Calculated properties

We ran DFT-r2SCAN on Li2HgSiSe4 (Ama2) and found that its atomic volume is 24.4 Å³/atom.
When orthorhombic Au2Cu3Pd3 (Cmmm, No. 65) (under biaxial strain of +1% in the (001) plane) is calculated with DFT-r2SCAN, the atomic volume is 14.5 Å³/atom.
We ran MACE-MPA-0 (machine-learned potential) on rhombohedral BiGaMg2O6 (R3, No. 146) and found that its atomic volume is 11.5 Å³/atom.
When cubic W3ReO12 (Im-3m, No. 229) is calculated with DFT-HSE06, the density of electronic states g(E) within roughly 0.4 eV on either side of the Fermi level is 0.118 states/eV per atom.
We ran CHGNet 0.3.0 (machine-learned potential) on monoclinic Mo2ZnMgO8 (P2, No. 3) and found that its lowest Γ-point phonon frequency excluding acoustic modes (imaginary reported as negative) is 69.35 cm^-1.
When orthorhombic antiperovskite Ba3GeO is calculated with DFT-HSE06, the calculated minimum direct energy gap is 0.718 eV. In the lab, it shows an optical gap of 0.58 eV (at an unstated temperature, by diffuse reflectance, on a polycrystal).
We ran DFT-PBEsol on orthorhombic ordered Sn3Te0.5Se0.5 (Pmm2, No. 25) and found that its lattice parameter a is 4.322 angstrom, its b-axis length is 6.017 angstrom, its c-axis lattice parameter is 17.01 angstrom, its ρ_calc is 6.898 g/cc, its mean nearest-neighbour distance is 2.988 angstrom and its shortest bond length from Sn to its first coordination sphere is 2.928 angstrom.
When orthorhombic CoTaSc2 (Imm2, No. 44) (under biaxial strain of -1% in the (010) plane) is calculated with DFT-HSE06, the calculated energy gap is 0.00 eV.